With PET-OMAD-S (machine-learned potential), we obtain for Al2InN4Sc (P2/m, monoclinic) (remark: without LO-TO splitting) a top optical phonon of 667 cm-1. With MACE-MPA-0 (machine-learned potential), we obtain for Ag3AuSe2 (R-3m, rhombohedral) an elastic constant C11 of 45.53 GPa, an elastic constant C12 of 48.26 GPa, an elastic constant C13 of 31.16 GPa, an elastic constant C33 of 32.34 GPa and an elastic constant C44 of -0.78 GPa. With DFT-r2SCAN, we obtain for Ca2RuPtO6 (C2/m) an energy of formation of -1.96 eV/atom. With DFT (LDA), we obtain for Ge8Si5Sn3 (R3m, rhombohedral) a density of states within about 0.4 eV of the Fermi level of 0.076 states/eV per atom. Calculations on Cd2HgS5Zn2 (R3m, rhombohedral) with DFT-HSE06 yield a volume of 23.3 Å³/atom. Calculations on CoGaNi2 (P4/mmm, tetragonal) with r2SCAN+rVV10 yield a density of states within about 0.4 eV of the Fermi level of 0.609 states/eV per atom, a spin polarisation near the Fermi level of -54.79 % and a largest spin moment on one atom of 1.778 μB. With DFT-r2SCAN, we obtain for MgCd3O4 (Cmmm) (remark: without LO-TO splitting) a top optical phonon of 517 cm-1. Calculations on Mg3S4Te2Zn3 (P3m1, trigonal) with DFT-PBEsol (remark: without LO-TO splitting) yield a top optical phonon of 382 cm-1. With DFT-PBEsol, we obtain for O2RbSc (R-3m, rhombohedral) (remark: without LO-TO splitting) a top optical phonon of 512 cm-1. With DFT-r2SCAN, we obtain for Pb4SeTe3 (P4/mmm, tetragonal) ((110) in-plane biaxial strain of +1.5%) a volume of 34.6 Å³/atom. Calculations on 2H-tungsten diselenide (P63/mmc, hexagonal) (under 0.5 GPa) with PET-OMat-S+D3(BJ) (machine-learned potential) yield a volume of 19.8 Å³/atom. Measurements on WSe2 (P63/mmc) at ambient pressure find a volume of 20.15 Å³/atom (diffraction). Calculations on Ta3MoGeP3 (Amm2) with DFT-r2SCAN yield an electron-phonon coupling constant λ of 0.183 and an electrons' mean free path at 300 K of 10.21 nm. Calculations on AgSn2 (Fm-3m, cubic) ((111) in-plane biaxial strain of +1.6%) with WC yield a density of states within about 0.2 eV of the Fermi level of 0.506 states/eV per atom and a mean Fermi velocity of 9.985 10⁵ m/s. Calculations on AgLaOSe (P4/nmm, tetragonal) with DFT-HSE06 yield a calculated band gap of 2.18 eV. With DFT-HSE06, we obtain for BaO18Sr5Zr6 (P-6m2, hexagonal) a highest zone-centre vibration of the computed cell of 880.6 cm⁻¹. Calculations on Ge2O8TiZr (Cmm2, orthorhombic) (same cell size and shape as Hf2ZrTiO8) with GLLB-SC yield a calculated band gap of 3.57 eV. Calculations on AuC2SnTi4 (P-6m2, hexagonal) with DFT-PBEsol yield a volume of 14.0 Å³/atom. Calculations on In2N4ScY (R-3m, rhombohedral) with DFT-PBEsol yield a lattice constant a of 3.327 Å, a lattice constant c of 31.51 Å, a density of 6.919 g/cm³, a mean distance to the nearest neighbour of 2.315 Å, a shortest distance from N to its first shell of neighbours of 2.269 Å and a longest distance from N to its first shell of neighbours of 2.355 Å. Calculations on Ni2Ge (P63/mmc) (-0.5% biaxial strain in the (11-20) plane) with PET-OMat-S (machine-learned potential) yield a volume of 11.8 Å³/atom. With r2SCAN+rVV10, we obtain for CdClIO2Pb2 (Cm, monoclinic) a density of 7.241 g/cm³, a mean distance to the nearest neighbour of 2.411 Å, a lattice constant a of 12.41 Å, a lattice constant b of 3.921 Å, a lattice constant c of 8.167 Å and a β of the conventional cell of 123.7 °. Calculations on Na2H2ClF3 (Pm) with DFT-r2SCAN yield a volume of 14.1 Å³/atom. Calculations on Al2SSi2Te (P2/m, monoclinic) with optPBE-vdW yield a bulk modulus of 31 GPa. With r2SCAN+SOC, we obtain for As2BaCuMg (I-4m2, tetragonal) a volume of 23.0 Å³/atom. With DFT-r2SCAN, we obtain for platinum silicide (Cmcm, orthorhombic) an energy of formation of -0.62 eV/atom. Experimentally, PtSi (Pnma) has a formation enthalpy of -120 kJ/mol (298.15 K).